Simulation summary

When 3C-silicon carbide (uniaxially strained by -0.8% along [110]) is calculated with GW (G0W0 from PBE), the computed direct gap Eg,dir is 5.549 eV. Experiment gives unstrained SiC (cubic, F-43m) a smallest direct gap of 6.0 eV (300 K).
We ran HSE06@PBE on potassium nitrate (space group R3m, no. 160) (at 16 GPa) and found that its computed direct gap Eg,dir is 5.024 eV.
When ordered Ga0.5Al0.5Sb (space group P-4m2, no. 115) is calculated with HSE06@PBE, the computed direct gap Eg,dir is 1.097 eV.
We ran HSE06@PBE on Rb2PtC2 (space group P-3m1, no. 164) and found that its computed direct gap Eg,dir is 1.879 eV.
When löllingite-type ruthenium diarsenide (-2.25% biaxial (100) strain at constant perpendicular cell length) is calculated with PBE, the computed direct gap Eg,dir is 0.851 eV.
We ran PBEsol on CaCdC2O6 (space group R-3, no. 148) (using the CaMgC2O6 cell parameters) and found that its computed direct gap Eg,dir is 5.004 eV.
We ran HSE03 on InB2N2P (space group P3m1) and found that its computed direct gap Eg,dir is 1.046 eV.
We ran LDA on T2-MgAl2C2 and found that its computed direct gap Eg,dir is 2.981 eV.
When zinc-blende AlAs (space group F-43m) (at 0.5 GPa) is calculated with GW (G0W0 from PBE), the computed direct gap Eg,dir is 3.014 eV. As measured, AlAs (zincblende, F-43m) at ambient pressure has a smallest direct gap of 3.14 eV (300 K, transmission).
We ran PBEsol on AlB2N2P (space group I-4m2, no. 119) (ε_biax = -1.2% in the (001) plane) and found that its computed direct gap Eg,dir is 1.054 eV.
When zinc-blende boron arsenide is calculated with GW (G0W0 from PBE), the computed direct gap Eg,dir is 4.112 eV. Measurements on it find a smallest direct gap of 4.12 eV (zinc blende, 300 K, spectroscopic ellipsometry).
When MgZnO2 (space group P3m1) (-1.5% biaxial strain in the (0001) plane) is calculated with HSE06@PBE, the computed direct gap Eg,dir is 3.604 eV. As measured, MgZnO2 (alloy, P63mc) has a band gap of 4.5 eV (film).